Computed values

Heusler GaVCo2 by OFR2 => average volume per atom 11.5 A^3/atom; vs measured: volume 12.08 Å³/atom (diffraction)
Hf3Si2 (P4/mbm) by RPBE => a-axis lattice constant 7.072 Å, unit cell dimension c 3.700 Å; vs measured: a = 7, c = 3.671 Å (U3Si2 type)
γ-CuBr (F-43m) by HSEsol => highest Γ-point phonon frequency including LO-TO splitting 170 cm-1, LO phonon frequency at Γ 170 cm-1; vs measured: zone-centre LO phonon 165 cm⁻¹ (zincblende)
CeCu2Si2 (I4/mmm) by vdW-DF3-opt2 => average volume per atom 16.2 A^3/atom; vs measured: volume 16.59 Å³/atom (198 K, diffraction)
sodium triborate (P2_1/c) by optB86b-vdW => a-axis lattice constant 8.869 Å, b-axis length 11.133 Å, unit cell dimension c 12.125 Å, interaxial angle β 89.78 deg
RbSb (P2_12_12_1), geometry optimized at the r²SCAN+rVV10 level by LC-ωPBE => calculated minimum vertical gap between the valence and conduction bands 5.25 eV; vs measured: band gap 0.88 eV
CuAl2-type dimanganese boride by SCAN => average volume per atom 9.2 A^3/atom; vs measured: volume 9.29 Å³/atom (diffraction)
CsCl-type cesium iodide by vdW-DF3-opt2 => orientation-averaged shear modulus G 9.05 GPa, tensile modulus (isotropic) 22.4 GPa, polycrystalline Poisson's ratio ν 0.238, elastic constant C11 26.5 GPa, elastic constant C12 8.1 GPa, elastic constant C13 8.1 GPa; vs measured: shear modulus 7.37 GPa (CsCl type, 286 K, Hill average from single-crystal constants, ultrasonic pulse), Young's modulus 18 GPa, Poisson's ratio 0.26 (CsCl type), C11 24.5 GPa (single crystal, 293 K, ultrasonic), C12 6.61 GPa (CsCl type, single crystal, 298 K, adiabatic)